compound & symmetry & system & method & remark & result & experiment \\
\hline
Al8P3As4Sb & Pm & - & PET-OMat-S+D3(BJ) (machine-learned potential) & - & bulk modulus 75 GPa & - \\
AgCuCdGeSe4 & I-4 & - & HSE06 & - & computed smallest direct gap 0.777 eV & - \\
AlAsS3Se & P1 & - & LDA & - & formation energy -0.45 eV per atom & - \\
NbWSSe3 & P3m1 & (0001) biaxial strain, ε∥ = +1.6%, ε⊥ = 0 & rVV10 & - & lowest optical phonon at the zone centre (negative if imaginary) 19.18 cm⁻¹ & - \\
TiSe2 & Pbcn & (001) biaxial strain, ε∥ = -2.4%, ε⊥ = 0 & rev-vdW-DF2 & - & computed band gap 0.00 eV & unstrained TiSe2 (P-3m1): band gap = 0.07 eV \\
LaSc2Ga3 & P4/mmm & - & PET-OMAD-S (machine-learned potential) & - & elastic constant C44 58.08 GPa; Poisson's ratio (Hill average) 0.325 & - \\
Cu3VS3Te & R3m & - & PET-OMAD-S (machine-learned potential) & - & shear modulus (Hill average) 27.20 GPa; Young's modulus (Hill average) 68.17 GPa; elastic constant C11 81.45 GPa; elastic constant C12 24.18 GPa; elastic constant C13 31.65 GPa; elastic constant C33 76.39 GPa & - \\
BeZnSe2 & P-4m2 & -2% uniaxial strain along [001] & SOGGA & - & computed band gap 2.39 eV & - \\
La4N2S3 & C2/c & uniaxial strain ∥ [010]: +3%, transverse dimensions constant & r2SCAN & - & static dielectric constant 22.8 & - \\
Mg3Cd2ZnTe6 & P3m1 & - & PBEsol & - & elastic Debye temperature 173.5 K & - \\
Ag2CdSiSSe3 & Cm & -1% biaxial strain in the (001) plane & HSE06 & - & computed band gap 1.49 eV & - \\
Li2HfCl6 & R-3 & [11-20] axis strained uniaxially by -3% & r2SCAN+D3(BJ) & - & energy relative to the unstrained cell 3.161 meV/atom; uniaxial stress, positive in tension -1.553 GPa & - \\
SrNiSeO6 & P312 & - & HLE16 & - & mean electron effective mass 2.25 electron masses & - \\
InBi & P4/nmm & - & PBEsol & doubtful: it relaxed to a cell whose proportions differ from the given one's by over 8% & elastic Debye temperature 158.2 K & Debye temperature = 120 K (single crystal, calorimetric, adiabatic heat-pulse calorimetry) \\
B2 PdCu & Pm-3m & - & r2SCAN & without LO-TO splitting & highest zone-center phonon frequency 213 cm⁻¹ & - \\
MgScInGa & Pmmm & - & HSE06 & - & bulk modulus 67 GPa & - \\